Computed values

As measured, CrSi2 (P6222) has a volume of 12.02 Å³/atom (diffraction). According to DFT-HSE06, C40 CrSi2 (P6222) has a V/N of 11.4 Å^3/atom.
According to rev-vdW-DF2, LuNbSe4 (C2/c) has a V/N of 24.1 Å^3/atom.
According to DSH+SOC, LaY2LuO6 (P3m1) (biaxially strained by -1.5% in the (0001) plane, cell otherwise fixed) has a calculated minimum direct band gap of 6.974 eV.
At the PET-MAD-S 1.6 (machine-learned potential) level, NbRhCu4 (F-43m) shows a V/N of 12.6 Å^3/atom.
At the DFT-PBEsol level, NaBaAs (F-43m) (remark: without LO-TO splitting) shows a top zone-centre optical mode of 141 1/cm.
Experimentally, OsB2 (Pmmn) has a volume of 9.18 Å³/atom (diffraction). According to DFT-r2SCAN, orthorhombic OsB2 has a V/N of 9.2 Å^3/atom.
At the DFT-HSE06 level, wurtz-kesterite Ag2ZnSiS4 (-1% axial strain in the [001] direction) (remark: without LO-TO splitting) shows a top zone-centre optical mode of 528 1/cm.
At the DFT-PBEsol level, LaCuPb (P63mc) (using the LaAgPb cell parameters) (remark: without LO-TO splitting) shows a top zone-centre optical mode of 129 1/cm.
According to DFT-HSE06, L12 NbRu3 (biaxially strained by -2.4% in the (111) plane, cell otherwise fixed) has an electronic density of states near the Fermi level (within about 0.2 eV) of 0.828 states/eV per atom, an average electron speed at the Fermi level of 6.400 10⁵ m/s, an E(ε) − E(0) of 40.69 meV/atom and a mean in-plane stress (negative in compression) of -20.29 GPa.
At the DFT-r2SCAN level, GaBP2 (P-4m2) (+1% axial strain in the [001] direction) shows an E(ε) − E(0) of 0.988 meV/atom and a uniaxial stress σ (positive in tension) of 2.070 GPa.
At the r²SCAN+rVV10 level, MoPtS3Te (P3m1) shows a calculated Eg of 0.00 eV.
According to DFT-r2SCAN, Ba3Sn2O7 (Cmmm) (-1% biaxial strain in the (001) plane) has a V/N of 15.4 Å^3/atom.
At the SOGGA level, Ti3Zn2Ga (P4/mmm) shows a V/N of 14.8 Å^3/atom.
According to r²SCAN+D3(BJ), PtV2S4Se2 (C2/m) has a lowest zone-center optical phonon frequency (negative if imaginary) of 77.93 1/cm.
At the DFT-r2SCAN level, ScZrCuZn (P4mm) (on the lattice of ScZrAuZn) shows a basal-plane ρλ of 14.86 10⁻¹⁶ Ω m² and a product of resistivity and electron mean free path along the c direction of 10.89 10⁻¹⁶ Ω m².
At the DFT-r2SCAN level, Mg5Y (Cmmm) shows a V/N of 24.4 Å^3/atom.